First-principles data

formula; space group; case; method; remark; result; measured
LuCrO3; Pnma; at 9 GPa; LDA+U; not the ground state; largest single-site spin moment (m_max) 2.807 μ_B; LuCrO3 (orthorhombic perovskite (GdFeO3 type), Pnma) at ambient pressure: ordered moment 2.76 μB (for Cr, 1.5 K, neutron powder diffraction)
monoclinic aluminum orthoniobate; -; +4.5% equibiaxial strain in (100); PET-OMAD-S (machine-learned potential); -; atomic volume 12.4 Å3/atom; -
InGaN2; P3m1; -; PBEsol+D3; -; formation enthalpy -0.44 eV atom⁻¹; -
L10 PtFe; -; at 3 gigapascals; r²SCAN; -; "N(E) within ~0.4 eV of EF 0.685 states/eV per atom; largest single-site spin moment (m_max) 3.230 μ_B"; PtFe (P4/mmm): ordered moment 2.8 μB (for Fe, by neutron diffraction, on a bulk sample)
ordered W₀.₅Mo₀.₅; Cmme, orthorhombic; +2% equibiaxial strain in (100); r²SCAN; -; "maximum first-shell Mo–neighbour separation r_max 2.766 Å; out-of-plane strain ε⊥ for the (100) orientation -1.400 %"; -
VW₂NbS₈; Pmm2, orthorhombic; +0.75% equibiaxial strain in (010); PBE+D3(BJ); -; "maximum first-shell V–neighbour separation r_max 2.388 Å; out-of-plane strain ε⊥ for the (010) orientation -0.198 %"; -
Hf₃C₂N; C2/m, monoclinic; +2.25% (010) biaxial strain, out-of-plane dimension fixed; PBEsol; -; calculated band gap 0.00 eV; -
Rh₃Cu; Pmmm, orthorhombic; -; PBE; -; calculated band gap 0.00 eV; -
BaSrPt10; P6/mmm; +2% biaxial strain in the (0001) plane; PBE; -; atomic volume 19.9 Å3/atom; -
PbHfNP; -; 2D sheet; PBEsol; -; N(E) within ~0.2 eV of EF 0.329 states/eV per atom; -
Cu₂NiPbS₄; I4̄, tetragonal; -0.8% [001] uniaxial strain; PBEsol; -; N(E) within ~0.2 eV of EF 0.661 states/eV per atom; -
ordered Sn₀.₅Si₀.₅; Pmma, orthorhombic; -; WC; -; N(E) within ~0.2 eV of EF 0.141 states/eV per atom; -
CdPbO₂; -; 2D sheet, strained +2% along both in-plane axes; rev-vdW-DF2; -; CBM effective mass 0.69 m0; -
Ta2Al3C4; P63/mmc; -; PET-OMAD-S (machine-learned potential); without LO-TO splitting; top zone-centre optical mode 859 cm⁻¹; -
SnO2; P6222; -; PBE; doubtful; hole conductivity effective mass (directional harmonic mean) 6.482 m0; -
BaPbNb₂O₆; P4mm, tetragonal; -; SCAN; -; N(E) within ~0.2 eV of EF 0.293 states/eV per atom; -
Sc3AlO6; R3; -; revTPSS; doubtful: it includes the strain energy of another functional's geometry; formation enthalpy -3.39 eV atom⁻¹; -
CuPt-ordered In2SbAs; R3m; -2.4% biaxial strain in the (0001) plane; PBEsol; doubtful; N(E) within ~0.2 eV of EF 0.036 states/eV per atom; -
sodium monosulfide; P6₃/mmc, hexagonal; -; PBE; -; calculated lowest direct bandgap 1.689 eV; -
zinc orthosilicate phase II; -; -; rigid-ion Morse (force field); -; atomic volume 11.3 Å3/atom; Zn2SiO4 (R-3): volume 12.52 Å³/atom (diffraction)
Heusler TmAu2In; Fm-3m; -; r2SCAN+rVV10; -; total magnetic moment per atom 0.41 μB per atom; -
TiWO₅; Amm2, orthorhombic; +4.5% [001] uniaxial strain; PBE; -; atomic volume 13.5 Å3/atom; -
KI; Pm-3m; -; PBE; -; hole conductivity effective mass (directional harmonic mean) 0.889 m0; -
ScFeCl6; -; sheet, +1% biaxial strain in its plane; PBEsol; -; IP 7.31 eV; -